When Li<sub>8</sub>SrSi [R-3m, no. 166] (element: Sr) is calculated with PET-MAD, harmonic (on a structure that the potential relaxed and DFT didn't), the lowest optical phonon at Γ (negative if imaginary) by a learned potential is 20 cm⁻¹, the highest phonon at Γ without the LO shift by a learned potential is 436 cm⁻¹, the lowest phonon among the waves that double the cell (negative if imaginary) by a learned potential is 14 cm⁻¹, the most imaginary phonon (negative, or 0 if there is none) by a learned potential is 0 cm⁻¹, the top of the phonon spectrum by a learned potential is 460 cm⁻¹ and the mean phonon frequency by a learned potential is 239 cm⁻¹.
When PbLaLuS<sub>4</sub> [Pnma, no. 62] (element: Pb) is calculated with a learned potential, harmonic, on a structure that the potential relaxed and DFT didn't, the lowest optical phonon at Γ (negative if imaginary) by a learned potential is 33 cm⁻¹, the highest phonon at Γ without the LO shift by a learned potential is 328 cm⁻¹, the lowest phonon among the waves that double the cell (negative if imaginary) by a learned potential is 20 cm⁻¹, the top of the phonon spectrum by a learned potential is 336 cm⁻¹, the mean phonon frequency by a learned potential is 166 cm⁻¹ and the ratio of the lowest phonon gap's upper edge to its lower (1 if there is no gap) by a learned potential is 1.
We ran a learned potential, harmonic, on a structure that the potential relaxed and DFT didn't on LiNbH<sub>6</sub>Si<sub>2</sub>O<sub>10</sub> [P1, no. 1] and found that its lowest optical phonon at Γ (negative if imaginary) by a learned potential is 54 cm⁻¹, its highest phonon at Γ without the LO shift by a learned potential is 3887 cm⁻¹, its lowest phonon among the waves that double the cell (negative if imaginary) by a learned potential is 39 cm⁻¹, its most imaginary phonon (negative, or 0 if there is none) by a learned potential is 0 cm⁻¹, its top of the phonon spectrum by a learned potential is 3889 cm⁻¹ and its mean phonon frequency by a learned potential is 835 cm⁻¹.
When Ag2GaSe2Br [I-4m2] (element: Ag) is calculated with a learned potential, harmonic, on a structure that the potential relaxed and DFT didn't, the lowest optical phonon at Γ (negative if imaginary) by a learned potential is 19 cm⁻¹, the highest phonon at Γ without the LO shift by a learned potential is 286 cm⁻¹, the lowest phonon among the waves that double the cell (negative if imaginary) by a learned potential is -6 cm⁻¹ and the top of the phonon spectrum by a learned potential is 295 cm⁻¹.
We ran a learned potential, harmonic, on a structure that the potential relaxed and DFT didn't on LaIrGe [I4<sub>1</sub>md, no. 109] (element: Ge) and found that its lowest optical phonon at Γ (negative if imaginary) by a learned potential is 42 cm⁻¹, its highest phonon at Γ without the LO shift by a learned potential is 249 cm⁻¹, its lowest phonon among the waves that double the cell (negative if imaginary) by a learned potential is 27 cm⁻¹, its most imaginary phonon (negative, or 0 if there is none) by a learned potential is 0 cm⁻¹, its top of the phonon spectrum by a learned potential is 250 cm⁻¹ and its mean phonon frequency by a learned potential is 123 cm⁻¹.
We ran PET-MAD, harmonic (on a structure that the potential relaxed and DFT didn't) on MgClF [P4/nmm, no. 129] and found that its lowest optical phonon at Γ (negative if imaginary) by a learned potential is 81 cm⁻¹, its highest phonon at Γ without the LO shift by a learned potential is 485 cm⁻¹, its lowest phonon among the waves that double the cell (negative if imaginary) by a learned potential is -45 cm⁻¹, its most imaginary phonon (negative, or 0 if there is none) by a learned potential is -45 cm⁻¹ and its top of the phonon spectrum by a learned potential is 533 cm⁻¹.
We ran a learned potential, harmonic, on a structure that the potential relaxed and DFT didn't on RbIBr2 [C2/m] and found that its lowest optical phonon at Γ (negative if imaginary) by a learned potential is 52 cm⁻¹, its highest phonon at Γ without the LO shift by a learned potential is 176 cm⁻¹, its lowest phonon among the waves that double the cell (negative if imaginary) by a learned potential is 17 cm⁻¹, its most imaginary phonon (negative, or 0 if there is none) by a learned potential is 0 cm⁻¹, its top of the phonon spectrum by a learned potential is 233 cm⁻¹ and its mean phonon frequency by a learned potential is 81 cm⁻¹.
When RbNaZn2P2 [Pmma] (element: Na) is calculated with PET-MAD, harmonic (on a structure that the potential relaxed and DFT didn't), the lowest optical phonon at Γ (negative if imaginary) by a learned potential is 42 cm⁻¹, the highest phonon at Γ without the LO shift by a learned potential is 357 cm⁻¹, the lowest phonon among the waves that double the cell (negative if imaginary) by a learned potential is 22 cm⁻¹, the most imaginary phonon (negative, or 0 if there is none) by a learned potential is 0 cm⁻¹, the top of the phonon spectrum by a learned potential is 379 cm⁻¹ and the mean phonon frequency by a learned potential is 167 cm⁻¹.
We ran a learned potential, harmonic, on a structure that the potential relaxed and DFT didn't on KNa<sub>2</sub>BeF<sub>5</sub> [I4/mcm, no. 140] (element: Na) and found that its lowest optical phonon at Γ (negative if imaginary) by a learned potential is 61 cm⁻¹, its highest phonon at Γ without the LO shift by a learned potential is 877 cm⁻¹, its lowest phonon among the waves that double the cell (negative if imaginary) by a learned potential is 17 cm⁻¹, its most imaginary phonon (negative, or 0 if there is none) by a learned potential is 0 cm⁻¹, its top of the phonon spectrum by a learned potential is 945 cm⁻¹ and its mean phonon frequency by a learned potential is 290 cm⁻¹.
When KBSe<sub>2</sub> [Fddd, no. 70] (element: K) is calculated with a learned potential, harmonic, on a structure that the potential relaxed and DFT didn't, the lowest optical phonon at Γ (negative if imaginary) by a learned potential is 29 cm⁻¹, the highest phonon at Γ without the LO shift by a learned potential is 729 cm⁻¹, the lowest phonon among the waves that double the cell (negative if imaginary) by a learned potential is 18 cm⁻¹, the most imaginary phonon (negative, or 0 if there is none) by a learned potential is 0 cm⁻¹, the top of the phonon spectrum by a learned potential is 737 cm⁻¹ and the mean phonon frequency by a learned potential is 237 cm⁻¹.
When ordered SrHf<sub>0.5</sub>Zr<sub>0.5</sub>O<sub>3</sub> [P2<sub>1</sub>/c, no. 14] is calculated with a learned potential, harmonic, on a structure that the potential relaxed and DFT didn't, the lowest optical phonon at Γ (negative if imaginary) by a learned potential is 97 cm⁻¹, the highest phonon at Γ without the LO shift by a learned potential is 816 cm⁻¹, the lowest phonon among the waves that double the cell (negative if imaginary) by a learned potential is 63 cm⁻¹, the most imaginary phonon (negative, or 0 if there is none) by a learned potential is 0 cm⁻¹, the top of the phonon spectrum by a learned potential is 816 cm⁻¹ and the mean phonon frequency by a learned potential is 307 cm⁻¹.
We ran a learned potential, harmonic, on a structure that the potential relaxed and DFT didn't on PtSiSb [P2<sub>1</sub>/c, no. 14] (element: Sb) and found that its lowest optical phonon at Γ (negative if imaginary) by a learned potential is 77 cm⁻¹, its highest phonon at Γ without the LO shift by a learned potential is 445 cm⁻¹, its lowest phonon among the waves that double the cell (negative if imaginary) by a learned potential is 45 cm⁻¹, its most imaginary phonon (negative, or 0 if there is none) by a learned potential is 0 cm⁻¹, its top of the phonon spectrum by a learned potential is 445 cm⁻¹ and its mean phonon frequency by a learned potential is 207 cm⁻¹.
When MgNiGe [Pnma, no. 62] (element: Ge) is calculated with a learned potential, harmonic, on a structure that the potential relaxed and DFT didn't, the lowest optical phonon at Γ (negative if imaginary) by a learned potential is 85 cm⁻¹, the highest phonon at Γ without the LO shift by a learned potential is 285 cm⁻¹, the lowest phonon among the waves that double the cell (negative if imaginary) by a learned potential is 59 cm⁻¹, the most imaginary phonon (negative, or 0 if there is none) by a learned potential is 0 cm⁻¹, the top of the phonon spectrum by a learned potential is 303 cm⁻¹ and the mean phonon frequency by a learned potential is 186 cm⁻¹.
When Hf<sub>6</sub>NiBe<sub>22</sub> [Fm-3m, no. 225] is calculated with a learned potential, harmonic, on a structure that the potential relaxed and DFT didn't, the lowest optical phonon at Γ (negative if imaginary) by a learned potential is 54 cm⁻¹, the highest phonon at Γ without the LO shift by a learned potential is 627 cm⁻¹, the lowest phonon among the waves that double the cell (negative if imaginary) by a learned potential is 37 cm⁻¹, the most imaginary phonon (negative, or 0 if there is none) by a learned potential is 0 cm⁻¹, the top of the phonon spectrum by a learned potential is 628 cm⁻¹ and the mean phonon frequency by a learned potential is 394 cm⁻¹.
When Sr<sub>2</sub>AgO<sub>2</sub>I<sub>2</sub> [I4/mmm, no. 139] (element: O) is calculated with a learned potential, harmonic, on a structure that the potential relaxed and DFT didn't, the lowest optical phonon at Γ (negative if imaginary) by a learned potential is 51 cm⁻¹, the highest phonon at Γ without the LO shift by a learned potential is 586 cm⁻¹, the lowest phonon among the waves that double the cell (negative if imaginary) by a learned potential is 21 cm⁻¹, the most imaginary phonon (negative, or 0 if there is none) by a learned potential is 0 cm⁻¹, the top of the phonon spectrum by a learned potential is 586 cm⁻¹ and the mean phonon frequency by a learned potential is 169 cm⁻¹.
When NaAlSiO<sub>4</sub> [I-4, no. 82] is calculated with a learned potential, harmonic, on a structure that the potential relaxed and DFT didn't, the lowest optical phonon at Γ (negative if imaginary) by a learned potential is 126 cm⁻¹, the highest phonon at Γ without the LO shift by a learned potential is 987 cm⁻¹, the lowest phonon among the waves that double the cell (negative if imaginary) by a learned potential is 22 cm⁻¹, the most imaginary phonon (negative, or 0 if there is none) by a learned potential is 0 cm⁻¹, the top of the phonon spectrum by a learned potential is 1115 cm⁻¹ and the mean phonon frequency by a learned potential is 478 cm⁻¹.
We ran a learned potential, harmonic, on a structure that the potential relaxed and DFT didn't on Ta<sub>2</sub>Be<sub>2</sub>Ge [P4/mbm, no. 127] (element: Ge) and found that its lowest optical phonon at Γ (negative if imaginary) by a learned potential is -47 cm⁻¹, its highest phonon at Γ without the LO shift by a learned potential is 744 cm⁻¹, its lowest phonon among the waves that double the cell (negative if imaginary) by a learned potential is 37 cm⁻¹, its most imaginary phonon (negative, or 0 if there is none) by a learned potential is -47 cm⁻¹ and its top of the phonon spectrum by a learned potential is 744 cm⁻¹.
When HgOH<sub>2</sub>Cl<sub>2</sub> [P2<sub>1</sub>, no. 4] is calculated with a learned potential, harmonic, on a structure that the potential relaxed and DFT didn't, the lowest optical phonon at Γ (negative if imaginary) by a learned potential is 28 cm⁻¹, the highest phonon at Γ without the LO shift by a learned potential is 3760 cm⁻¹, the lowest phonon among the waves that double the cell (negative if imaginary) by a learned potential is 11 cm⁻¹, the most imaginary phonon (negative, or 0 if there is none) by a learned potential is 0 cm⁻¹, the top of the phonon spectrum by a learned potential is 3764 cm⁻¹ and the mean phonon frequency by a learned potential is 689 cm⁻¹.
When Sr<sub>2</sub>VO<sub>3</sub>N [I4mm, no. 107] is calculated with a learned potential, harmonic, on a structure that the potential relaxed and DFT didn't, the lowest optical phonon at Γ (negative if imaginary) by a learned potential is -99 cm⁻¹, the highest phonon at Γ without the LO shift by a learned potential is 872 cm⁻¹, the lowest phonon among the waves that double the cell (negative if imaginary) by a learned potential is -96 cm⁻¹, the most imaginary phonon (negative, or 0 if there is none) by a learned potential is -99 cm⁻¹ and the top of the phonon spectrum by a learned potential is 919 cm⁻¹.
When ordered K<sub>1.5</sub>Na<sub>1.5</sub>AlF<sub>6</sub> [Ia-3d, no. 230] is calculated with a learned potential, harmonic, on a structure that the potential relaxed and DFT didn't, the lowest optical phonon at Γ (negative if imaginary) by a learned potential is 59 cm⁻¹, the highest phonon at Γ without the LO shift by a learned potential is 643 cm⁻¹, the lowest phonon among the waves that double the cell (negative if imaginary) by a learned potential is 53 cm⁻¹, the most imaginary phonon (negative, or 0 if there is none) by a learned potential is 0 cm⁻¹, the top of the phonon spectrum by a learned potential is 648 cm⁻¹ and the mean phonon frequency by a learned potential is 281 cm⁻¹.
We ran PET-MAD, harmonic, on a structure that the potential relaxed and DFT didn't on LuZrO<sub>3</sub>F [P2<sub>1</sub>, no. 4] and found that its lowest optical phonon at Γ (negative if imaginary) by a learned potential is 92 cm⁻¹, its highest phonon at Γ without the LO shift by a learned potential is 688 cm⁻¹, its lowest phonon among the waves that double the cell (negative if imaginary) by a learned potential is 64 cm⁻¹, its most imaginary phonon (negative, or 0 if there is none) by a learned potential is 0 cm⁻¹, its top of the phonon spectrum by a learned potential is 729 cm⁻¹ and its mean phonon frequency by a learned potential is 329 cm⁻¹.
When Cs<sub>2</sub>PbPdCl<sub>6</sub> [Fm-3m, no. 225] (element: Cs) is calculated with PET-OMAD, harmonic (on a structure that the potential relaxed and DFT didn't), the lowest optical phonon at Γ (negative if imaginary) by a learned potential is 41 cm⁻¹, the highest phonon at Γ without the LO shift by a learned potential is 273 cm⁻¹, the lowest phonon among the waves that double the cell (negative if imaginary) by a learned potential is -18 cm⁻¹, the most imaginary phonon (negative, or 0 if there is none) by a learned potential is -18 cm⁻¹ and the top of the phonon spectrum by a learned potential is 273 cm⁻¹.
When TlCdAgP4 [I-4m2] (element: Tl) is calculated with a learned potential, harmonic, on a structure that the potential relaxed and DFT didn't, the lowest optical phonon at Γ (negative if imaginary) by a learned potential is -28 cm⁻¹, the highest phonon at Γ without the LO shift by a learned potential is 486 cm⁻¹, the lowest phonon among the waves that double the cell (negative if imaginary) by a learned potential is -23 cm⁻¹, the most imaginary phonon (negative, or 0 if there is none) by a learned potential is -28 cm⁻¹ and the top of the phonon spectrum by a learned potential is 486 cm⁻¹.
We ran PET-MAD, harmonic, on a structure that the potential relaxed and DFT didn't on Na10SrP4O16 [P-421c] and found that its lowest optical phonon at Γ (negative if imaginary) by a learned potential is -40 cm⁻¹, its highest phonon at Γ without the LO shift by a learned potential is 1082 cm⁻¹, its lowest phonon among the waves that double the cell (negative if imaginary) by a learned potential is -39 cm⁻¹, its most imaginary phonon (negative, or 0 if there is none) by a learned potential is -40 cm⁻¹ and its top of the phonon spectrum by a learned potential is 1103 cm⁻¹.
We ran a learned potential, harmonic, on a structure that the potential relaxed and DFT didn't on ZnCN<sub>2</sub> [C2/c, no. 15] and found that its lowest optical phonon at Γ (negative if imaginary) by a learned potential is 54 cm⁻¹, its highest phonon at Γ without the LO shift by a learned potential is 2275 cm⁻¹, its lowest phonon among the waves that double the cell (negative if imaginary) by a learned potential is 23 cm⁻¹, its most imaginary phonon (negative, or 0 if there is none) by a learned potential is 0 cm⁻¹, its top of the phonon spectrum by a learned potential is 2297 cm⁻¹ and its mean phonon frequency by a learned potential is 566 cm⁻¹.
When SrPdN [P4<sub>2</sub>/mmc, no. 131] is calculated with PET-MAD, harmonic, on a structure that the potential relaxed and DFT didn't, the lowest optical phonon at Γ (negative if imaginary) by a learned potential is 86 cm⁻¹, the highest phonon at Γ without the LO shift by a learned potential is 749 cm⁻¹, the lowest phonon among the waves that double the cell (negative if imaginary) by a learned potential is 45 cm⁻¹, the most imaginary phonon (negative, or 0 if there is none) by a learned potential is 0 cm⁻¹, the top of the phonon spectrum by a learned potential is 752 cm⁻¹ and the mean phonon frequency by a learned potential is 250 cm⁻¹.
When BaCd<sub>2</sub>P<sub>2</sub> [P-3m1, no. 164] is calculated with a learned potential, harmonic, on a structure that the potential relaxed and DFT didn't, the lowest optical phonon at Γ (negative if imaginary) by a learned potential is 73 cm⁻¹, the highest phonon at Γ without the LO shift by a learned potential is 266 cm⁻¹, the lowest phonon among the waves that double the cell (negative if imaginary) by a learned potential is 43 cm⁻¹, the most imaginary phonon (negative, or 0 if there is none) by a learned potential is 0 cm⁻¹, the top of the phonon spectrum by a learned potential is 295 cm⁻¹ and the mean phonon frequency by a learned potential is 155 cm⁻¹. In experiments on it, the highest zone-centre phonon is 262 cm⁻¹ (powder, Raman).
When GaPH<sub>2</sub>Br<sub>2</sub> [Imm2, no. 44] is calculated with a learned potential, harmonic, on a structure that the potential relaxed and DFT didn't, the lowest optical phonon at Γ (negative if imaginary) by a learned potential is 47 cm⁻¹, the highest phonon at Γ without the LO shift by a learned potential is 2491 cm⁻¹, the lowest phonon among the waves that double the cell (negative if imaginary) by a learned potential is 19 cm⁻¹, the most imaginary phonon (negative, or 0 if there is none) by a learned potential is 0 cm⁻¹, the top of the phonon spectrum by a learned potential is 2492 cm⁻¹ and the mean phonon frequency by a learned potential is 528 cm⁻¹.
When CaMgGe [Pnma, no. 62] (element: Ge) is calculated with a learned potential, harmonic, on a structure that the potential relaxed and DFT didn't, the lowest optical phonon at Γ (negative if imaginary) by a learned potential is 96 cm⁻¹, the highest phonon at Γ without the LO shift by a learned potential is 273 cm⁻¹, the lowest phonon among the waves that double the cell (negative if imaginary) by a learned potential is 66 cm⁻¹, the most imaginary phonon (negative, or 0 if there is none) by a learned potential is 0 cm⁻¹, the top of the phonon spectrum by a learned potential is 288 cm⁻¹ and the mean phonon frequency by a learned potential is 173 cm⁻¹.
We ran a learned potential, harmonic, on a structure that the potential relaxed and DFT didn't on ordered K<sub>0.5</sub>Na<sub>0.5</sub>LiSO<sub>4</sub> [P3, no. 143] and found that its lowest optical phonon at Γ (negative if imaginary) by a learned potential is 99 cm⁻¹, its highest phonon at Γ without the LO shift by a learned potential is 1232 cm⁻¹, its lowest phonon among the waves that double the cell (negative if imaginary) by a learned potential is 40 cm⁻¹, its most imaginary phonon (negative, or 0 if there is none) by a learned potential is 0 cm⁻¹, its top of the phonon spectrum by a learned potential is 1279 cm⁻¹ and its mean phonon frequency by a learned potential is 463 cm⁻¹.
When NaCoPt2Si2 [Cmmm] is calculated with a learned potential, harmonic, on a structure that the potential relaxed and DFT didn't, the lowest optical phonon at Γ (negative if imaginary) by a learned potential is 69 cm⁻¹, the highest phonon at Γ without the LO shift by a learned potential is 432 cm⁻¹, the lowest phonon among the waves that double the cell (negative if imaginary) by a learned potential is -101 cm⁻¹, the most imaginary phonon (negative, or 0 if there is none) by a learned potential is -101 cm⁻¹ and the top of the phonon spectrum by a learned potential is 466 cm⁻¹.
When GdOsH<sub>4</sub> [Cmcm, no. 63] (element: H) is calculated with a learned potential, harmonic, on a structure that the potential relaxed and DFT didn't, the lowest optical phonon at Γ (negative if imaginary) by a learned potential is -682 cm⁻¹, the highest phonon at Γ without the LO shift by a learned potential is 2520 cm⁻¹, the lowest phonon among the waves that double the cell (negative if imaginary) by a learned potential is -681 cm⁻¹, the most imaginary phonon (negative, or 0 if there is none) by a learned potential is -682 cm⁻¹ and the top of the phonon spectrum by a learned potential is 2520 cm⁻¹.